According to MACE-MPA-0 (machine-learned potential), hexagonal close-packed palladium has a volume of 16 Å³/atom. As measured, Pd (Fm-3m) has a volume of 14.71 Å³/atom (diffraction).
According to PET-OMAD-S (machine-learned potential), Bi4Se3Te3 (space group C2) has a volume of 30 Å³/atom.
According to SevenNet-l3i5 (machine-learned potential), trigonal Cd5MgSe6 (space group #164) has a volume of 23 Å³/atom.
At the GFN1-xTB (tight binding) level, orthorhombic GaAl6PAs6 (space group #44) shows a volume of 22 Å³/atom.
According to AM05, trigonal CoNi5O6 (space group #164) has a volume of 9 Å³/atom.
According to DFT (PBEsol), InFe2GaO6 (space group P-3m1) (spins ferromagnetic) has a volume of 10 Å³/atom.
According to MACE-MPA-0 (machine-learned potential), hexagonal molybdenum phosphide (-2% uniaxial strain along [11-20]) has a volume of 14 Å³/atom. As measured, unstrained MoP (P-6m2) has a volume of 14.35 Å³/atom (diffraction).
At the DFT (PBEsol) level, rhombohedral CuSbTe2 (copper antimony ditelluride) (space group #166) shows a volume of 25 Å³/atom.
At the r2SCAN meta-GGA level, HfTe (space group P-6m2) shows a volume of 23 Å³/atom.
At the revPBE level, B20 CoSi (space group P213) shows a volume of 11 Å³/atom.
According to DFT (PBE), tetragonal ordered Sr0.5Ca0.5AlO3 (space group #123) (at 3 GPa) has a volume of 11 Å³/atom.
According to PET-OMAD-S (machine-learned potential), tetragonal SnAs2Te4 (space group #119) has a volume of 29 Å³/atom.
At the DFT (PBEsol) level, tetragonal NaSn2 (space group #139) shows a volume of 27 Å³/atom. Measurements on NaSn2 (C2/m) find a volume of 28.91 Å³/atom (150 K, diffraction).
At the DFT (PBE) level, orthorhombic WRuO4 (space group #65) shows a volume of 11 Å³/atom.
At the DFT (PBE) level, hexagonal ordered Ti2In0.5Al0.5N (space group #187) shows a volume of 14 Å³/atom.
At the PET-OMat-S (machine-learned potential) level, tetragonal NiRu (space group #123) shows a volume of 12 Å³/atom.